* orthorhombic ZnFeVO4 in No. 74: r2SCAN+U elastic shear modulus 71 GPa, Young's modulus 188 GPa
* Nb2V9SiB6 in P4/mcc: DFT-r2SCAN elastic shear modulus 180 GPa, Young's modulus 432 GPa
* orthorhombic YMgO in No. 64: DFT-r2SCAN elastic shear modulus 23 GPa, Young's modulus 61 GPa
* Tc3Rh in P63/mmc: DFT-r2SCAN elastic shear modulus 166 GPa, Young's modulus 421 GPa
* rhombohedral NaScTe2 in No. 166: DFT-r2SCAN elastic shear modulus 23 GPa, Young's modulus 56 GPa
* Cu20Zn3Be7O40 in I-4m2: DFT-r2SCAN elastic shear modulus 94 GPa, Young's modulus 243 GPa
* trigonal NiZnP2 in No. 164: DFT-r2SCAN elastic shear modulus 40 GPa
* triclinic LaFe4Al8 in No. 1: DFT-r2SCAN elastic shear modulus 76 GPa, Young's modulus 184 GPa
* monoclinic GeRuO4 in No. 14: DFT-r2SCAN elastic shear modulus 135 GPa, Young's modulus 345 GPa
* monoclinic ordered Mg0.75Zn0.25O in No. 8: DFT-r2SCAN elastic shear modulus 48 GPa, Young's modulus 128 GPa
* rhombohedral Ba6Ni5O15 in No. 155: r2SCAN+U elastic shear modulus 51 GPa, Young's modulus 133 GPa
* Cr4NbW2O14 in P42nm: r2SCAN+U elastic shear modulus 114 GPa, Young's modulus 294 GPa
* orthorhombic Fe5Si3 in No. 65: DFT-r2SCAN elastic shear modulus 154 GPa, Young's modulus 384 GPa; vs expt.: Fe5Si3 (P63/mcm): Young's modulus = 225 GPa (polycrystal, 273 K, flexural resonance)
* Mn2TiTcO6 in Pc: r2SCAN+U elastic shear modulus 83 GPa, Young's modulus 218 GPa
* orthorhombic BaSiN2 in No. 64: DFT-r2SCAN elastic shear modulus 41 GPa, Young's modulus 108 GPa
* tetragonal Th3Zr2Sb2S in No. 123: DFT-r2SCAN elastic shear modulus 21 GPa, Young's modulus 59 GPa
* monoclinic NaMg5Ni2O8 in No. 12: r2SCAN+U elastic shear modulus 111 GPa, Young's modulus 273 GPa
* cubic CsAu3Sn in No. 221: r2SCAN+rVV10 elastic shear modulus 13 GPa, Young's modulus 36 GPa
* rhombohedral ordered ScSb0.5As0.5 in No. 166: DFT-r2SCAN elastic shear modulus 49 GPa, Young's modulus 122 GPa
* Rh2RuO6 in P42/mnm: DFT-r2SCAN elastic shear modulus 107 GPa, Young's modulus 284 GPa
* TaVMn2 in Fm-3m: DFT-r2SCAN elastic shear modulus 124 GPa, Young's modulus 319 GPa
* tetragonal NbMo7Si16 in No. 123: DFT-r2SCAN elastic shear modulus 184 GPa, Young's modulus 429 GPa
* tetragonal FeRuPd2Al4 in No. 123: DFT-r2SCAN elastic shear modulus 92 GPa, Young's modulus 235 GPa
* Be4NiO5 in Pmn21: DFT-r2SCAN elastic shear modulus 136 GPa, Young's modulus 338 GPa